Calculated properties

Calculations on hexagonal Al₂GaInN₄ (space group P6̄m2, hexagonal) with DFT (PBEsol) yield a volume of 11.6 Å³/atom. With r2SCAN meta-GGA, we obtain for cubic magnesium cobaltite (space group Fd3̄m, cubic) (starting from the Fd-3m phase) a volume of 9.4 Å³/atom. With DFT (PBEsol), we obtain for Al3P2As (space group P-3m1) (+3% biaxial strain in the (0001) plane) a volume of 17.2 Å³/atom. With PET-OMat-S (machine-learned potential), we obtain for LaInN2 (space group P4/mmm) a volume of 16.3 Å³/atom. With optB88-vdW, we obtain for ZnLa2P2Te (space group P-6m2) a volume of 33.7 Å³/atom. Calculations on AlSbO4 (space group P63mc) with DFT (PBE) yield a volume of 24.1 Å³/atom. With DFT (PBE), we obtain for AlGa5P6 (space group Cm) (-1% biaxial strain in the (100) plane) a volume of 20.5 Å³/atom. Calculations on Ge2Si (space group Imm2) (at 4 GPa) with Tersoff (force field) yield a volume of 20.8 Å³/atom. With PET-OMAD-S (machine-learned potential), we obtain for monoclinic Zn₆Cd₂S₆TeSe (space group Pm, monoclinic) (biaxial ε∥ = +2%, (100) plane) a volume of 22.5 Å³/atom. With DFT (PBE), we obtain for cubic SnBa₃S₄ (space group Pm3̄m, cubic) a volume of 31.4 Å³/atom. Calculations on trigonal scandium fluoride (space group P3̄m1, trigonal) (under 12 GPa pressure) with DFT (PBEsol) yield a volume of 10.9 Å³/atom. As measured, ScF3 (Pm-3m) at ambient pressure has a volume of 16.15 Å³/atom (300 K, diffraction). With DFT (PBEsol), we obtain for D022 Ga₃Nb a volume of 15.6 Å³/atom. Measurements on it find a volume of 15.69 Å³/atom (diffraction). With DFT (PBEsol), we obtain for NiAs-type VP (space group P63/mmc) a volume of 12.9 Å³/atom. In experiments on it, the volume is 13.62 Å³/atom (diffraction). With PET-OMat-S+D3(BJ) (machine-learned potential), we obtain for rhombohedral zirconium nitride chloride (space group R3̄m, rhombohedral) a volume of 17.1 Å³/atom. In the lab, it shows a volume of 17.29 Å³/atom (diffraction). With PET-OMat-S (machine-learned potential), we obtain for rhombohedral ordered Si₂.₅Ge₀.₅C₂ (space group R3m, rhombohedral) a volume of 12.7 Å³/atom. Calculations on 1T-iridium ditelluride with MACE-MPA-0 (machine-learned potential) yield a volume of 25.4 Å³/atom. As measured, IrTe2 (C2) has a volume of 23.77 Å³/atom (100 K, diffraction). With PBE+U, we obtain for olivine-type GdNaGeO₄ a volume of 14.8 Å³/atom. With rev-vdW-DF2, we obtain for orthorhombic Al₂In₂P₃Sb (space group Cmm2, orthorhombic) (P2 ordered phase) a volume of 25.6 Å³/atom. Calculations on Zn3InAlO6 (space group R3m) (+1% biaxial strain in the (0001) plane) with r2SCAN meta-GGA yield a volume of 11.6 Å³/atom. Calculations on orthorhombic Pb₃HgCdSe₅ (space group Imm2, orthorhombic) with PET-MAD-S 1.6 (machine-learned potential) yield a volume of 35.3 Å³/atom. Calculations on monoclinic Zn₄MgCaAs₄ (space group P2/m, monoclinic) (biaxial ε∥ = -2.4%, (001) plane) with LDA+U yield a volume of 17.9 Å³/atom. Calculations on rhombohedral yttrium oxide (space group R3̄c, rhombohedral) with DFT-LDA yield a volume of 13.8 Å³/atom. Measurements on Y2O3 (Ia-3) find a volume of 14.90 Å³/atom (295 K, diffraction). Calculations on high tridymite (silica) (uniaxial strain ε = -0.8% along [0001]) with RPBE yield a volume of 17.7 Å³/atom. When unstrained SiO2 (P63/mmc) is measured, the volume is 15.23 Å³/atom (diffraction). With GFN1-xTB (tight binding), we obtain for Al4P2AsSb (space group Pmm2) (at 8 GPa) a volume of 20.3 Å³/atom. With WC, we obtain for tetragonal Li₂BaSe₂ (space group I4/mmm, tetragonal) a volume of 22.7 Å³/atom. Calculations on Pb4Sb2S5Te2 (space group R-3m) (-1.6% uniaxial strain along [1-100]) with r2SCAN+rVV10 yield a volume of 27.6 Å³/atom. Calculations on monoclinic GaInPSb (space group Pm, monoclinic) (biaxial ε∥ = +1.5%, (001) plane) with DFT (PBE) yield a volume of 28.7 Å³/atom. With MACE-MPA-0 (machine-learned potential), we obtain for tetragonal ordered GaP₀.₅As₀.₅ (space group P4̄m2, tetragonal) a volume of 22.2 Å³/atom. With SevenNet-0 (machine-learned potential), we obtain for hexagonal Zn₂Na (space group P6/mmm, hexagonal) (under 8 GPa pressure) a volume of 16.5 Å³/atom. Calculations on cubic Hf₂SrBaO₆ (space group Fm3̄m, cubic) with MACE-MPA-0 (machine-learned potential) yield a volume of 14.5 Å³/atom. Calculations on beta-tin germanium with DFT (PBEsol) yield a volume of 18.3 Å³/atom. As measured, Ge (Fd-3m) has a volume of 22.63 Å³/atom (298 K, diffraction). Calculations on monoclinic V₃MoSe₈ (space group C2/m, monoclinic) with PET-OMat-S (machine-learned potential) yield a volume of 19.4 Å³/atom.